r2SCAN0 gives GaS (gallium sulfide) [R3m] (biaxial ε<sub>∥</sub> = +3%, (0001) plane) a calculated minimum direct band gap of 2.874 eV. Measurements on unstrained GaS (P63/mmc) find a smallest direct gap of 3.05 eV.
mTASK gives K<sub>2</sub>Tl<sub>3</sub>InBr<sub>6</sub> (potassium thallium indium bromide) [C2] a calculated minimum direct band gap of 4.664 eV.